First-principles data

- palmierite-type Sr₃(PO₄)₂: B3LYP atomic volume 13 A^3/atom; vs experiment: volume = 12.76 Å³/atom (diffraction)
- YBCO (Ba2YCu3O7): r²SCANh atomic volume 13 A^3/atom; vs experiment: volume = 13.24 Å³/atom (diffraction)
- magnesite (MgCO3) [R-3c]: PET-OMat (a learned potential that was trained on PBE), at its own relaxed structure and not DFT's atomic volume 10 A^3/atom; vs experiment: volume = 9.31 Å³/atom (diffraction)
- hexagonal Ba-Sn compound BaSn₅ [#191]: r²SCANh atomic volume 30 A^3/atom
- monoclinic Cs₂ZnGe₃S₈ [#14]: r²SCANh (remark: it relaxed far from the starting structure) atomic volume 29 A^3/atom; vs experiment: volume = 27.55 Å³/atom (293 K, diffraction)
- covellite CuS [#194]: r²SCAN+rVV10 atomic volume 17 A^3/atom; vs experiment: volume = 17.04 Å³/atom (diffraction)
- triclinic NaYbP₂S₆ [#2]: RPBE atomic volume 26 A^3/atom
- orthorhombic Ag₂CrO₄: r²SCANh atomic volume 14 A^3/atom; vs experiment: volume = 13.99 Å³/atom (diffraction)
- tetragonal MnGeAs₂ [#122]: HSE06+D3 atomic volume 23 A^3/atom
- monoclinic W₁₀O₂₉ (tungsten oxide) [#10]: DFT-PBEsol atomic volume 14 A^3/atom; vs experiment: volume = 13.67 Å³/atom (diffraction)
- perovskite KCoF₃ [#221]: r²SCAN+rVV10 atomic volume 13 A^3/atom; vs experiment: volume = 13.49 Å³/atom (diffraction)
- KYbSiS4 [P21]: DFT-r2SCAN atomic volume 25 A^3/atom; vs experiment: volume = 24.10 Å³/atom (298 K, diffraction)
- scheelite-type LiGdF₄: BEEF-vdW atomic volume 13 A^3/atom
- CrB-type NiB: rVV10 atomic volume 8 A^3/atom; vs experiment: volume = 8.02 Å³/atom (diffraction)
- CdI2-type SnSe₂: BLYP (remark: it relaxed far from the starting structure) atomic volume 53 A^3/atom; vs experiment: volume = 25.64 Å³/atom (diffraction)
- tetragonal BaCuSF [#129]: vdW-DF3-opt2 atomic volume 19 A^3/atom
- berthierite (FeSb2S4) [Pnma]: DFT-r2SCAN atomic volume 22 A^3/atom; vs experiment: volume = 21.65 Å³/atom (diffraction)
- cubic CaF₂: DFT-HSE06 atomic volume 14 A^3/atom; vs experiment: volume = 13.59 Å³/atom (diffraction)
- hcp Cd [P63/mmc]: HSEsol atomic volume 21 A^3/atom; vs experiment: volume = 21.59 Å³/atom (diffraction)
- orthorhombic LaScO₃: r²SCAN+rVV10 atomic volume 13 A^3/atom; vs experiment: volume = 13.31 Å³/atom (diffraction)
- Rh2VSn [I4/mmm]: DFT-PBE atomic volume 15 A^3/atom; vs experiment: volume = 15.04 Å³/atom (diffraction)
- B1 LiCl: DFT-r2SCAN atomic volume 17 A^3/atom; vs experiment: volume = 17.00 Å³/atom (diffraction)
- tetragonal ThOSe [#129]: DFT-r2SCAN atomic volume 19 A^3/atom; vs experiment: volume = 19.10 Å³/atom (diffraction)
- chalcopyrite MgSiP₂ [#122]: revPBE+D3 atomic volume 20 A^3/atom; vs experiment: volume = 20.65 Å³/atom (diffraction)